crystal; symmetry; lab value; theory; result
BaPdAsO6; P312; -; HSE06; "maximum absolute local magnetic moment on Pd (atomic-sphere integration) 0.26 μ_B; maximum absolute local magnetic moment on O (atomic-sphere integration) 0.22 μ_B"
tetragonal barium strontium scandium oxide BaSrScO4; No. 107; -; HSE06; maximum absolute local magnetic moment on O (atomic-sphere integration) 0.58 μ_B
MnV2O4; I41/a; "ordered moment = 0.95 μB (tetragonal distorted spinel, single crystal, for V, single-crystal neutron diffraction); MnV2O4 (Fd-3m): ordered moment = 4.2 μB (for Mn, roughly, at 5 K, by neutron diffraction, on a powder)"; HSE06; "maximum absolute local magnetic moment on Mn (atomic-sphere integration) 4.04 μ_B; maximum absolute local magnetic moment on V (atomic-sphere integration) 1.52 μ_B"
orthorhombic nickel platinum neptunium oxide Ni2PtNpO8; No. 65; -; HSE06; "maximum absolute local magnetic moment on Ni (atomic-sphere integration) 1.62 μ_B; maximum absolute local magnetic moment on Np (atomic-sphere integration) 1.17 μ_B; maximum absolute local magnetic moment on O (atomic-sphere integration) 0.64 μ_B"
Ra2CaPtO6; Fm-3m; -; HSE06; "maximum absolute local magnetic moment on Pt (atomic-sphere integration) 0.75 μ_B; maximum absolute local magnetic moment on O (atomic-sphere integration) 0.18 μ_B"
cubic francium lithium ytterbium bromide Fr2LiYbBr6; No. 225; -; HSE06; maximum absolute local magnetic moment on Yb (atomic-sphere integration) 0.98 μ_B
K3BiF7; Cm; -; HSE06; "maximum absolute local magnetic moment on Bi (atomic-sphere integration) 0.16 μ_B; maximum absolute local magnetic moment on F (atomic-sphere integration) 0.12 μ_B"
trigonal rubidium silver zinc fluoride Rb3AgZn2F9; No. 164; -; HSE06; maximum absolute local magnetic moment on Ag (atomic-sphere integration) 0.65 μ_B
cubic barium lanthanum palladium oxide Ba2LaPdO6; No. 225; -; HSE06; maximum absolute local magnetic moment on Pd (atomic-sphere integration) 0.45 μ_B
K3Cu2MnCl9; P-3m1; -; HSE06; "maximum absolute local magnetic moment on Mn (atomic-sphere integration) 4.46 μ_B; maximum absolute local magnetic moment on Cu (atomic-sphere integration) 0.64 μ_B"
K3Li2GaF9; P-3m1; -; HSE06; maximum absolute local magnetic moment on F (atomic-sphere integration) 0.34 μ_B
tetragonal Rb2RhBr2Cl4; No. 139; -; HSE06; maximum absolute local magnetic moment on Rh (atomic-sphere integration) 0.69 μ_B
monoclinic calcium titanium sulfide CaTi2S4; No. 12; -; HSE06; maximum absolute local magnetic moment on Ti (atomic-sphere integration) 0.77 μ_B
cubic barium aluminum fluoride BaAlF6; No. 225; -; HSE06; maximum absolute local magnetic moment on F (atomic-sphere integration) 0.17 μ_B
cubic Ca16Si17N34; No. 216; -; HSE06; maximum absolute local magnetic moment on N (atomic-sphere integration) 0.20 μ_B
cubic strontium silver rhodium oxide SrAg3Rh4O12; No. 204; -; HSE06; maximum absolute local magnetic moment on Rh (atomic-sphere integration) 0.50 μ_B
rhombohedral cesium calcium zinc fluoride Cs2CaZn3F12; No. 166; -; HSE06; "maximum absolute local magnetic moment on Zn (atomic-sphere integration) 0.25 μ_B; maximum absolute local magnetic moment on F (atomic-sphere integration) 0.16 μ_B"
PbCoPtO6; P-31c; -; HSE06; maximum absolute local magnetic moment on Co (atomic-sphere integration) 1.11 μ_B
Ba2CoSbO6; C2/m; -; HSE06; "maximum absolute local magnetic moment on Co (atomic-sphere integration) 3.07 μ_B; maximum absolute local magnetic moment on O (atomic-sphere integration) 0.15 μ_B"
cubic barium magnesium platinum oxide Ba2MgPtO6; No. 225; -; HSE06; "maximum absolute local magnetic moment on Pt (atomic-sphere integration) 0.71 μ_B; maximum absolute local magnetic moment on O (atomic-sphere integration) 0.19 μ_B"
trigonal rubidium lithium gallium fluoride Rb3Li2GaF9; No. 164; -; HSE06; maximum absolute local magnetic moment on F (atomic-sphere integration) 0.34 μ_B
monoclinic sodium vanadium chloride NaV2Cl8; No. 12; -; HSE06; maximum absolute local magnetic moment on V (atomic-sphere integration) 1.65 μ_B
cubic rubidium calcium neptunium oxide Rb2CaNpO6; No. 225; -; HSE06; maximum absolute local magnetic moment on O (atomic-sphere integration) 0.32 μ_B
monoclinic PaOBr; No. 10; -; HSE06; maximum absolute local magnetic moment on Pa (atomic-sphere integration) 0.79 μ_B